Compound & Symmetry & Theory & Remark & Result & experiment \\
\hline
Hf$_{2}$MoN$_{3}$ & P-3m1, No. 164 & PET-MAD-S 1.6 (machine-learned potential) & - & elastic stiffness constant C$_{44}$ 173.5 GPa; Poisson's ratio from the Hill-averaged bulk and shear moduli 0.325; longitudinal wave speed c$_{L}$ in a polycrystal 5.504 km s⁻¹; S-wave velocity of the polycrystalline material 2.801 km s⁻¹; Debye temperature derived from elastic moduli 418.5 K & - \\
Fe2Co3Ni3 & P4mm & EAM (force field) & - & elastic stiffness constant C$_{44}$ 107.5 GPa; Poisson's ratio from the Hill-averaged bulk and shear moduli 0.333; longitudinal wave speed c$_{L}$ in a polycrystal 5.283 km s⁻¹; S-wave velocity of the polycrystalline material 2.647 km s⁻¹; Debye temperature derived from elastic moduli 395.3 K & - \\
wurtzite InN & P63mc & DFT-PBEsol & doubtful & elastic stiffness constant C$_{44}$ 47.11 GPa; Poisson's ratio from the Hill-averaged bulk and shear moduli 0.326; Vickers hardness (empirical model) 8.048 GPa; longitudinal wave speed c$_{L}$ in a polycrystal 5.465 km s⁻¹; S-wave velocity of the polycrystalline material 2.779 km s⁻¹; Debye temperature derived from elastic moduli 371.9 K & nanoindentation hardness = 8.8 GPa (295 K, nanoindentation on the basal faces), Debye temperature = 660 K (298 K); InN (P63mc): C44 = 55 GPa (film, grazing-incidence inelastic x-ray scattering) \\
CdZnSi & P-6m2 & PET-MAD-S 1.6 (machine-learned potential) & - & elastic stiffness constant C$_{44}$ 4.88 GPa & - \\
Zr$_{5}$Al$_{2}$C$_{3}$ & R-3m, No. 166 & PET-OMAD-S (machine-learned potential) & - & elastic stiffness constant C$_{44}$ 84.16 GPa & - \\
BiSbS$_{3}$ & R3m, No. 160 & DFT (LDA) & - & elastic stiffness constant C$_{44}$ 34.79 GPa; Poisson's ratio from the Hill-averaged bulk and shear moduli 0.235 & - \\
ordered Hf$_{0.5}$Zr$_{0.5}$Ge$_{0.5}$Si$_{0.5}$O$_{4}$ & I-4, No. 82 & SevenNet-0+D3(BJ) (machine-learned potential) & - & elastic stiffness constant C$_{44}$ 79.16 GPa & - \\
Li$_{4}$AuInPb$_{2}$ & R-3m, No. 166 & PET-OMat-S (machine-learned potential) & - & elastic stiffness constant C$_{44}$ 12.26 GPa & - \\
ordered Ba$_{0.5}$Ca$_{0.5}$HfO$_{3}$ & P4/mmm, No. 123 & SevenNet-l3i5 (machine-learned potential) & - & elastic stiffness constant C$_{44}$ 65.66 GPa; Poisson's ratio from the Hill-averaged bulk and shear moduli 0.270; longitudinal wave speed c$_{L}$ in a polycrystal 6.188 km s⁻¹; S-wave velocity of the polycrystalline material 3.474 km s⁻¹; Debye temperature derived from elastic moduli 473.9 K & - \\
PtCoSi & F-43m & DFT (r2SCAN) & - & elastic stiffness constant C$_{44}$ 64.25 GPa; Poisson's ratio from the Hill-averaged bulk and shear moduli 0.332; longitudinal wave speed c$_{L}$ in a polycrystal 5.381 km s⁻¹; S-wave velocity of the polycrystalline material 2.701 km s⁻¹; Debye temperature derived from elastic moduli 377.9 K & - \\
Ti$_{2}$ZrTa$_{2}$Si$_{5}$ & R3m, No. 160 & PET-OMAD-S (machine-learned potential) & - & elastic stiffness constant C$_{44}$ 95.66 GPa & - \\
ordered Sn$_{1.5}$Ge$_{0.5}$C & P3m1, No. 156 & PET-OMat-S (machine-learned potential) & - & elastic stiffness constant C$_{44}$ 35.10 GPa; Poisson's ratio from the Hill-averaged bulk and shear moduli 0.300; Vickers hardness (empirical model) 5.163 GPa; longitudinal wave speed c$_{L}$ in a polycrystal 4.401 km s⁻¹; S-wave velocity of the polycrystalline material 2.353 km s⁻¹; Debye temperature derived from elastic moduli 286.9 K & - \\
TiNbCo$_{4}$Al$_{2}$ & P-4m2, No. 115 & PET-OMat-S (machine-learned potential) & - & elastic stiffness constant C$_{44}$ 73.69 GPa & - \\
Pt & Fm-3m, No. 225 & DFT (r2SCAN) & - & elastic stiffness constant C$_{44}$ 55.77 GPa; Poisson's ratio from the Hill-averaged bulk and shear moduli 0.414; longitudinal wave speed c$_{L}$ in a polycrystal 3.964 km s⁻¹; S-wave velocity of the polycrystalline material 1.518 km s⁻¹; Debye temperature derived from elastic moduli 206.0 K & C44 = 76.5 GPa (fcc), Poisson's ratio = 0.39, longitudinal speed of sound = 4.075 km/s (298 K), transverse speed of sound = 1690 m/s (fcc), Debye temperature = 225 K \\
Li$_{2}$BiCl$_{5}$ & I4/m, No. 87 & SevenNet-l3i5+D3(BJ) (machine-learned potential) & - & elastic stiffness constant C$_{44}$ 5.00 GPa; Poisson's ratio from the Hill-averaged bulk and shear moduli 0.296; longitudinal wave speed c$_{L}$ in a polycrystal 3.203 km s⁻¹; S-wave velocity of the polycrystalline material 1.724 km s⁻¹; Debye temperature derived from elastic moduli 198.9 K & - \\
NbAs & I4$_{1}$md, No. 109 & PET-OMAD-S (machine-learned potential) & - & elastic stiffness constant C$_{44}$ 75.83 GPa; Poisson's ratio from the Hill-averaged bulk and shear moduli 0.291; longitudinal wave speed c$_{L}$ in a polycrystal 5.612 km s⁻¹; S-wave velocity of the polycrystalline material 3.046 km s⁻¹; Debye temperature derived from elastic moduli 391.9 K & Debye temperature = 450 K (Weyl semimetal phase, single crystal, calorimetric, thermal relaxation calorimetry) \\